r²SCAN gives V2GaC (P63/mmc, hexagonal) a cell length a of 2.917 Å, a unit cell dimension c of 12.79 Å, a mass density of 6.471 g/cm³ and an avg. NN distance r_NN of 2.180 Å. Experimentally, it has a = 2.937, c = 12.875 Å (295 K, powder XRD) and a density of 6.39 g/cm³ (theoretical density from lattice parameters).

r2SCAN+D3(BJ) gives 3R-tantalum(IV) sulfide (-1% biaxial strain parallel to (0001)) a cell length a of 3.286 Å, a unit cell dimension c of 18.36 Å, a mass density of 7.112 g/cm³, an avg. NN distance r_NN of 2.457 Å, a d_min(S–first shell) of 2.456 Å and a distance from S to its farthest first-shell neighbor of 2.458 Å. In experiments on unstrained TaS2 (2s, P63/mmc), the density is 6.93 g/cm³ (x-ray). In experiments on unstrained TaS2 (3-layer polytype, R3m), a = 3.32, c = 17.94 Å (powder X-ray diffraction).

r²SCAN predicts that HfSiC2 (P63mc, hexagonal) has a cell length a of 3.360 Å, a unit cell dimension c of 10.73 Å, a mass density of 7.303 g/cm³, an avg. NN distance r_NN of 1.947 Å, a d_min(Hf–first shell) of 2.079 Å and a distance from Hf to its farthest first-shell neighbor of 2.232 Å.

r²SCAN predicts that theta-aluminium oxide (external pressure of 1.5 GPa) has a cell length a of 11.76 Å, a unit-cell edge length b of 2.903 Å, a unit cell dimension c of 5.608 Å, a mass density of 3.647 g/cm³, an avg. NN distance r_NN of 1.782 Å and a d_min(O–first shell) of 1.751 Å. In experiments on Al2O3 (C2/m), a = 11.854, b = 2.904, c = 5.622 Å (neutron powder diffraction, on the paper's own axes). In experiments on Al2O3 (θ, C2/m) at ambient pressure, the density is 3600 kg/m³ (approximate value).

HSE06+D3 predicts that sulphur (S) (Cmcm, orthorhombic) has a cell length a of 9.840 Å, a unit-cell edge length b of 5.453 Å, a unit cell dimension c of 3.845 Å, a mass density of 2.064 g/cm³, an avg. NN distance r_NN of 1.862 Å and a d_min(S–first shell) of 1.862 Å. Measurements on S (Fddd) find a density of 2.06 g/cm³ (293 K).

r²SCAN gives Pb3Sn3S4Se2 (P3m1, trigonal) (under uniaxial strain of +1% in the [0001] direction) a cell length a of 4.194 Å, a unit cell dimension c of 21.12 Å, a mass density of 6.523 g/cm³, an avg. NN distance r_NN of 2.883 Å, a d_min(Pb–first shell) of 2.880 Å and a distance from Pb to its farthest first-shell neighbor of 3.136 Å.

r²SCAN predicts that Au2InAlS2Se2 (C2) (-3% biaxial strain in the (010) plane) has a cell length a of 7.917 Å, a mass density of 6.483 g/cm³ and an avg. NN distance r_NN of 2.351 Å.

r²SCAN predicts that ordered Sn0.1Ge0.1Si0.8 (R3m, rhombohedral) has a cell length a of 3.940 Å, a unit cell dimension c of 48.42 Å, a mass density of 3.184 g/cm³ and an avg. NN distance r_NN of 2.380 Å.

r²SCAN gives MgHg5S2Te4 (P3m1, trigonal) (external pressure of 6 GPa) a cell length a of 4.317 Å, a unit cell dimension c of 21.28 Å, a mass density of 7.742 g/cm³, an avg. NN distance r_NN of 2.591 Å and an average distance from the Hg site to its 4 nearest neighbors of 2.667 Å.

PBEsol predicts that Al (Fm-3m) has a cell length a of 4.020 Å, a mass density of 2.758 g/cm³, an avg. NN distance r_NN of 2.843 Å and an Al–neighbour distance averaged over the 12 closest atoms of 2.843 Å. In experiments on it, a = 4.04 Å and the density is 2707 kg/m³, or 2.707 g/cm³ (293 K).

r²SCAN gives Ca2Ta2O7 (Fd-3m) a cell length a of 10.43 Å, a mass density of 6.483 g/cm³ and an avg. NN distance r_NN of 2.051 Å. In the lab, it shows a = 10.42 Å (pyrochlore).

r²SCAN predicts that Fr2MnI2Cl4 (I4/mmm, tetragonal) (-0.5% biaxial strain parallel to (001)) has a cell length a of 8.087 Å, a unit cell dimension c of 9.573 Å, a mass density of 4.756 g/cm³, an avg. NN distance r_NN of 2.720 Å, a d_min(Mn–first shell) of 2.280 Å and a distance from Mn to its farthest first-shell neighbor of 2.280 Å.

r²SCAN predicts that ZrTiPd (P4/nmm) (-0.8% biaxial strain in the (001) plane) has a cell length a of 3.169 Å, a unit cell dimension c of 10.71 Å, a mass density of 7.579 g/cm³, an avg. NN distance r_NN of 2.782 Å, a d_min(Zr–first shell) of 2.933 Å and a distance from Zr to its farthest first-shell neighbor of 3.410 Å.

r²SCAN gives Ca2O2Cl3 (C2/m, monoclinic) (under uniaxial strain of -3% in the [100] direction) a cell length a of 12.03 Å, a unit-cell edge length b of 4.069 Å, a mass density of 2.415 g/cm³ and an avg. NN distance r_NN of 2.235 Å.

r²SCAN predicts that tungsten diarsenide (WAs2) (C2/m, monoclinic) (-1% biaxial strain parallel to (001)) has a cell length a of 8.981 Å, a unit-cell edge length b of 3.315 Å, a unit cell dimension c of 7.741 Å, a mass density of 11.01 g/cm³, an avg. NN distance r_NN of 2.526 Å and a d_min(As–first shell) of 2.407 Å. Experiment gives WAs2 (C2/m) a = 9.079, b = 3.318, c = 7.692 Å (on the paper's own axes).

r²SCAN gives otavite (CdCO3) (R-3c) (at 4.5 GPa) a cell length a of 4.941 Å, a unit cell dimension c of 15.77 Å, a mass density of 5.153 g/cm³, an avg. NN distance r_NN of 1.484 Å, a d_min(Cd–first shell) of 2.272 Å and a distance from Cd to its farthest first-shell neighbor of 2.272 Å. In the lab, CdCO3 (R-3c) at ambient pressure shows a = 4.92, c = 16.295 Å (powder XRD). In the lab, CdCO3 (calcite type (otavite), R-3c) at ambient pressure shows a density of 5.0265 g/cm³ (299 K, X-ray diffraction).